Simulation summary

* CaCdF4 (space group C2/m): HSE06@PBE computed direct band gap 6.663 eV
* AlTi<sub>3</sub>N<sub>4</sub> (space group P3m1, trigonal), (11-20) face, 6.4 Å thick: rev-vdW-DF2 density of states N(E) averaged over approximately E<sub>F</sub> ± 0.2 eV 0.403 states/eV per atom
* Pd2Si (space group P31m), neutral Pd vacancy (4-fold site), 27-atom cell: DFT (LDA) density of states N(E) averaged over approximately E<sub>F</sub> ± 0.4 eV 0.220 states/eV per atom
* B2 cobalt monoaluminide (space group Pm-3m, cubic), neutral Co-on-Al antisite defect, periodic cell with 32 atoms: DFT (PBE) mean radial shift ⟨Δr⟩ of the defect's first neighbours (negative if inward) -0.005 Å, maximum atomic displacement in the host lattice 0.026 Å
* VTa<sub>3</sub>O<sub>10</sub> (space group Pm, monoclinic), N replacing O (site 2 of 10), with 5% nitrogen: DFT (r2SCAN) computed maximum bandgap in the neighbourhood of the Fermi energy 1.051 eV, computed E<sub>LUMO</sub> − E<sub>HOMO</sub> 1.051 eV
* Mo<sub>2</sub>NbCN<sub>2</sub> (space group P3m1, trigonal), neutral N interstitial, relative to the pure elements, supercell of 24 atoms: DFT (r2SCAN) energy of formation 3.6 eV
* Zr<sub>4</sub>HfC<sub>2</sub>N<sub>3</sub> (space group Cm, monoclinic), neutral missing Zr atom (site 2 of 4), relative to the pure elements, supercell of 30 atoms: DFT (PBE) (remark: doubtful) energy of formation 3.5 eV
* ZnHg<sub>4</sub>S<sub>5</sub> (space group R3m, rhombohedral), (11-20) face, 6.2 Å thick: r²SCAN+D3(BJ) CBM depth below vacuum 4.6 eV
* WNbGe<sub>2</sub>Si<sub>2</sub>, film with its surfaces parallel to the (100) planes, thickness ≈ 12 Å, indices referred to the ordered cell, Hf substituted for the outermost Ge: DFT (PBEsol) mean NN distance 2.648 Å, height difference Δz between the highest and lowest atoms 11.20 Å, distance from a substituent to the closest unsubstituted atom of the slab 2.728 Å
* skutterudite cobalt triphosphide: DFT (PBE) (remark: doubtful) density of states N(E) averaged over approximately E<sub>F</sub> ± 0.4 eV 0.045 states/eV per atom
* HfZrSe4 (space group P-3m1), P substituting for Se (site 4 of 4), 1 in 24: DFT (PBEsol) (remark: doubtful: it includes the strain energy of another functional's geometry) energy of substitution 1.7 eV
* GaS (gallium monosulfide) (space group R-3m, rhombohedral), Ge replacing Ga, doped at 1 in 14, biaxially strained by +2.4% in the (0001) plane: DFT (LDA) (remark: doubtful: it includes the strain energy of another functional's geometry) energy of substitution 1.7 eV
* WMoGeSi3 (space group Cm), Ga substituting for Ge, 16.7% Ga: rVV10 density of states N(E) averaged over approximately E<sub>F</sub> ± 0.4 eV 0.201 states/eV per atom
* MgZnO2 (space group Ama2), (100) surface, 14.8 Å film: DFT (PBE) CBM depth below vacuum 3.8 eV
* Na3LiScNbN4 (space group Pm): DFT (PBEsol) (remark: doubtful: the cell and its end members may not have kept one structure) mixing energy relative to Li<sub>4</sub>ScNbN<sub>4</sub> and Na<sub>4</sub>ScNbN<sub>4</sub> in the P2/m structure 30.40 meV per atom
* 3C-carborundum (space group F-43m, cubic): HSE06@PBE computed direct band gap 5.757 eV [experiment: smallest direct gap = 5.8 eV (3C, X5v-X1c critical point transition, assigned with band calculation, reflectivity)]
* NiPdSi<sub>2</sub> (space group Pmc2<sub>1</sub>, orthorhombic), (010) face, 11.9 Å thick: DFT (LDA) density of states N(E) averaged over approximately E<sub>F</sub> ± 0.2 eV 0.471 states/eV per atom
* hcp Co (space group P63/mmc), Pt substituting for Co, 6.25% Pt: DFT (PBE) density of states N(E) averaged over approximately E<sub>F</sub> ± 0.4 eV 0.936 states/eV per atom, DOS spin polarization near E<sub>F</sub> -50.04 %, M<sub>tot</sub> per cell 24.43 μB, largest local magnetic moment (spin contribution) 1.698 μB
* Al<sub>3</sub>ScC<sub>3</sub> (space group P6<sub>3</sub>/mmc, hexagonal), Pb replacing Al (4-fold site), 1 out of 24: DFT (r2SCAN) energy of substitution 4.4 eV
* Cd2PCl (space group R3m), neutral Cl vacancy, 28-atom cell: DFT (PBEsol) computed maximum bandgap in the neighbourhood of the Fermi energy 0.381 eV, computed E<sub>LUMO</sub> − E<sub>HOMO</sub> 0.000 eV
* AlB2-type tantalum diboride, neutral H in an interstitial position, periodic cell with 24 atoms: DFT (PBE) density of states N(E) averaged over approximately E<sub>F</sub> ± 0.4 eV 0.311 states/eV per atom
* Sn<sub>2</sub>Mn<sub>6</sub>YSi<sub>2</sub>Ge<sub>2</sub> (space group P6/mmm, hexagonal): DFT (PBE) magnetic moment per atom 0.9 Bohr magnetons per atom
* orthorhombic-I HfO2 (space group Pbca): DFT (PBEsol) average volume per atom 11 Å³/atom [experiment: volume = 11.04 Å³/atom (diffraction)]
* ScZr4AlN2 (space group P-6m2): SevenNet-l3i5 (machine-learned potential) E<sub>form</sub> -1.0 eV atom⁻¹
* ZrHf<sub>3</sub>S<sub>5</sub>Se<sub>3</sub> (space group Pm, monoclinic), two-dimensional (2D) nanosheet, 1L nanosheet: PBE+D3(BJ) CBM depth below vacuum 5.2 eV
* Y<sub>2</sub>OTe<sub>2</sub> (space group P-6m2, hexagonal), (11-20) face, 4.0 Å thick: HSE06@PBE VBM depth below vacuum 4.7 eV
* LiSbSe<sub>2</sub> (space group Cm, monoclinic): DFT (LDA) average volume per atom 22 Å³/atom
* Al<sub>2</sub>InAs<sub>3</sub> (space group P3m1, trigonal), Si replacing Al (site 2 of 2), 1 out of 8: PET-OMat-S (machine-learned potential) energy of substitution 1.5 eV
* BiSc<sub>3</sub>S<sub>2</sub>Se<sub>2</sub>Te<sub>2</sub>, two-dimensional (2D) nanosheet: DFT (PBEsol) (remark: doubtful) CBM depth below vacuum 5.3 eV
* MoW<sub>3</sub>S<sub>4</sub>TeSe<sub>3</sub> (space group Pm, monoclinic): DFT (LDA) (remark: doubtful) electron effective mass m* 0.56 m0
* Ti4Ta2MoWSi8 (space group Amm2): PET-MAD-S 1.6 (machine-learned potential) B<sub>0</sub> 159 GPa
* In2Al5Ga (space group Fmmm): PET-OMat-S (machine-learned potential) B<sub>0</sub> 48 GPa